Simulation summary

- antifluorite Li2Se [Fm-3m]: r²SCAN computed band gap 3.48 eV
- hexagonal FeGe [P6/mmm]: r²SCAN computed band gap 0.00 eV [measured: band gap 0 eV (hexagonal kagome (CoSn type), metallic, no gap)]
- AuAgSe2 [P21/c]: r²SCAN computed band gap 0.00 eV
- InAsSe [Cmc21]: HSE06 computed band gap 1.60 eV
- Mg2AlAsN4 [Pmn21]: DD-r2SCANH with spin-orbit coupling computed band gap 4.89 eV
- AgBaO2 [P4/mmm]: PBEsol computed band gap 0.00 eV
- Ag2SnTe2S [Cc]: HSEsol computed band gap 0.33 eV
- Rh2Zr5 [C2/c]: r²SCAN computed band gap 0.00 eV
- TaTiGaO6 [Pna21]: DD-r2SCANH with spin-orbit coupling computed band gap 5.39 eV
- In2Sc4O9 [P-3c1]: HSE06 computed band gap 5.36 eV
- GeSb3Se6 [R3]: rev-vdW-DF2 computed band gap 0.00 eV
- In2HgS4 [Fd-3m]: r²SCAN computed band gap 0.93 eV [measured: band gap 2.0 eV (spinel, 300 K, direct, optical)]